compound, symmetry, case, expt., method, remark, result
AlAs4GaIn2, P-4m2, -, -, BEEF-vdW, -, lowest zone-centre optic mode frequency (negative when imaginary) 46.65 cm^-1
CdTe3Zn2, P31m, -, -, DFT (LDA), doubtful: it includes the strain energy of another functional's geometry, formation energy per atom -0.4 eV atom⁻¹
N, P63/mmc, "under uniaxial strain of +4.5% in the [11-20] direction, other dimensions fixed", unstrained N2 (Pa-3): highest zone-centre phonon 2328 cm⁻¹ (Raman), HSE06+D3, without LO-TO splitting, top zone-centre optical mode 2555 cm^-1
C3Nb5Ta, Cm, -, -, DFT-r2SCAN, -, density of states within about 0.4 eV of the Fermi energy 0.429 states/eV per atom; highest phonon frequency at q = 0 for the cell used in the calculation 654.4 cm^-1; mixing energy relative to Nb2C and Ta2C in the P-31m structure -1.101 meV/atom
As3Be4K, P4/mmm, -, -, GAM, -, lowest zone-centre optic mode frequency (negative when imaginary) -52.87 cm^-1
BeBr5CsMg, P1, -, -, DFT-HSE06, -, calculated lowest direct bandgap 5.582 eV
Mg2ZnO3, P-6m2, "+2% biaxial strain in the (0001) plane, other dimensions held", -, G0W0+BSE, -, n_BSE(589 nm) 1.866
Cu2S3TeV, Cm, -, -, SCAN+rVV10, -, density of states within about 0.4 eV of the Fermi energy 0.425 states/eV per atom; mixing energy relative to Cu2VS4 and Cu2VTe4 in the P-42m structure -17.11 meV/atom
CoHf2P, Amm2, -, -, DFT-HSE06, -, density of states within about 0.2 eV of the Fermi energy 0.660 states/eV per atom; average electron speed at the Fermi level 3.408 10⁵ m/s
AgAlMg2Te4, I-42m, -, -, DFT-r2SCAN, -, hole effective mass (harmonic mean over directions) 0.496 m_0; Hill-averaged shear modulus GH 15.25 GPa; E_Hill 40.81 GPa; elastic tensor component C11 54.91 GPa; elastic tensor component C12 35.24 GPa
Nb2Si2W, P4/mbm, -, -, AM05, -, formation energy per atom -0.6 eV atom⁻¹
B6Mo2W, R-3m, -, -, LDA (VWN), -, density of states within about 0.2 eV of the Fermi energy 0.354 states/eV per atom
OTi6, P-31m, uniaxially strained by -2% along [11-20], unstrained OTi6 (P-31m): volume 15.43 Å³/atom (diffraction), GFN1-xTB (tight binding), -, atomic volume 16 Å3/atom
BaO3PtSr, C2/m, -, -, vdW-DF2, doubtful, CBM effective mass 0.42 m_0
AlSc2Zr, P4/mmm, on the lattice of MgSc2Zr, -, DFT-r2SCAN, -, electrical resistivity at 300 K 68 μΩ·cm
BiSTe, C2/m, "under uniaxial strain of +3.6% in the [010] direction, other dimensions fixed", -, PET-OMAD-S (machine-learned potential), -, strain energy 6.255 meV/atom; uniaxial stress (tension positive) 1.723 GPa
BIn3P4, Amm2, -, -, PET-OMat-S (machine-learned potential), -, lowest zone-centre optic mode frequency (negative when imaginary) 29.71 cm^-1
CdH2O2, Cm, +3% biaxial strain parallel to (001), unstrained CdH2O2 (Cm): volume 9.85 Å³/atom (diffraction), BEEF-vdW, -, atomic volume 11 Å3/atom
Si-III, -, under an applied pressure of 8 GPa, "Si (diamond cubic, Fd-3m) at ambient pressure: highest zone-centre phonon 520 cm⁻¹ (single crystal, micro-Raman)", PET-OMAD-S (machine-learned potential), without LO-TO splitting, top zone-centre optical mode 525 cm^-1
AlMoN2Ti2, Imm2, under an applied pressure of 12 GPa, -, DFT-r2SCAN, -, lowest zone-centre optic mode frequency (negative when imaginary) 152.4 cm^-1
BHg2LiSe4, I-4, -3% biaxial strain parallel to (001), -, DFT-PBEsol, doubtful, average ε∞ 9.451; orientationally averaged refractive index in the long-wavelength limit 3.074
Ca2CuZn3, R-3m, -, -, r2SCAN-L, -, density of states within about 0.2 eV of the Fermi energy 0.536 states/eV per atom
O6SbScZn2, R3, uniaxially strained by +2.4% along [0001], -, DFT-r2SCAN, -, low-frequency dielectric constant 19
Gd2O2Se, P-3m1, -, -, RS-DDH, -, largest local magnetic moment (spin contribution) 6.932 Bohr magnetons